Simulation summary

Crystal; Symmetry; Case; Method; Result; measured
Si4C3Ge; Pm; biaxial ε∥ = -2%, (001) plane; PBEsol; "a-axis lattice constant 5.300 angstrom; unit-cell parameter b 3.123 angstrom; cell length c 5.882 angstrom; mass per unit volume 3.769 g/cc; average nearest-neighbour interatomic distance 1.932 angstrom; distance from silicon to the closest atom in its first coordination shell 1.843 angstrom"; -
L21 Ru2FeSn; -; -; PBEsol; "a-axis lattice constant 6.149 angstrom; mass per unit volume 10.76 g/cc; average nearest-neighbour interatomic distance 2.662 angstrom"; a = 6.186 Å (15 K, neutron powder diffraction)
PbCd4Te5; C2/m; -; r²SCAN; "a-axis lattice constant 14.46 angstrom; unit-cell parameter b 4.373 angstrom; cell length c 10.68 angstrom; mass per unit volume 7.337 g/cc; average nearest-neighbour interatomic distance 3.036 angstrom; conventional-cell β 119.8 deg"; -
CaBe2Ge2; P4/nmm; -; r²SCAN; "a-axis lattice constant 4.009 angstrom; cell length c 9.861 angstrom; mass per unit volume 4.261 g/cc; average nearest-neighbour interatomic distance 2.486 angstrom"; a = 4.02, c = 9.92 Å (CaBe2Ge2 type, X-ray diffraction), density 4.21 g/cm³ (CaBe2Ge2 type, X-ray diffraction)
sodium chromium oxide; C2/m; biaxial ε∥ = -1.5%, (001) plane; PBEsol; "a-axis lattice constant 4.970 angstrom; unit-cell parameter b 2.936 angstrom; cell length c 5.635 angstrom; mass per unit volume 4.537 g/cc; average nearest-neighbour interatomic distance 2.072 angstrom; distance from sodium to the closest atom in its first coordination shell 2.315 angstrom"; -
cubic germanium(II) telluride; Fm-3m; -; PBEsol; "a-axis lattice constant 5.896 angstrom; mass per unit volume 6.488 g/cc; average nearest-neighbour interatomic distance 2.948 angstrom"; a = 6.01 Å (rocksalt), density 6.16 g/cm³ (cubic, 298 K)
In2GaAl4P7; Imm2; +0.5% biaxial strain in the (001) plane; PBE; "a-axis lattice constant 3.997 angstrom; unit-cell parameter b 28.00 angstrom; cell length c 5.607 angstrom; mass per unit volume 3.304 g/cc; average nearest-neighbour interatomic distance 2.411 angstrom; distance from indium to the closest atom in its first coordination shell 2.539 angstrom"; -
Bi8Te9; R-3m; biaxial ε∥ = +1%, (0001) plane; r²SCAN+D3(BJ); "a-axis lattice constant 4.457 angstrom; cell length c 104.5 angstrom; mass per unit volume 7.819 g/cc; average nearest-neighbour interatomic distance 3.103 angstrom; distance from tellurium to the closest atom in its first coordination shell 3.069 angstrom; longest Te–neighbour distance in the first coordination sphere 3.274 angstrom"; unstrained Bi8Te9 (R-3m): a = 4.41, c = 103 Å
GdCo2SnGe; I4mm; -; PBE; "a-axis lattice constant 4.077 angstrom; cell length c 10.79 angstrom; mass per unit volume 8.639 g/cc; average nearest-neighbour interatomic distance 2.522 angstrom"; -
Mg2DyCr3S8; R-3m; -; PBE; "a-axis lattice constant 7.349 angstrom; cell length c 18.23 angstrom"; -
orthorhombic nickel monosilicide; Pnma; +0.5% [010] uniaxial strain; PBEsol; "a-axis lattice constant 5.128 angstrom; unit-cell parameter b 3.332 angstrom; cell length c 5.538 angstrom; mass per unit volume 6.092 g/cc; average nearest-neighbour interatomic distance 2.266 angstrom; distance from nickel to the closest atom in its first coordination shell 2.266 angstrom"; "NiSi (Pnma): a = 5.15, b = 3.35, c = 5.6 Å (powder, X-ray diffraction, on the paper's own axes); unstrained NiSi (Pnma): density 5.99 g/cm³"
copper cobalt tin sulphide; Fmm2; biaxial ε∥ = -1%, (001) plane; PBEsol; "a-axis lattice constant 7.452 angstrom; unit-cell parameter b 7.484 angstrom; cell length c 10.61 angstrom; mass per unit volume 4.860 g/cc; average nearest-neighbour interatomic distance 2.247 angstrom; distance from copper to the closest atom in its first coordination shell 2.251 angstrom"; unstrained Cu2CoSnS4 (tetragonal, I-42m): density 4.577 g/cm³ (calculated from lattice parameters, X-ray)